Calculated properties

Crystal & Space group & Functional & Result & experimental value \\
\hline
gehlenite (C2AS) & - & r2SCAN & bulk modulus 113 GPa & Ca2Al2SiO7 (alloy, P-421m): bulk modulus 106.1 GPa (synchrotron X-ray diffraction) \\
MgSnF6 & R-3 & r2SCAN+rVV10 & shear modulus 34 GPa; Young's modulus 74 GPa & - \\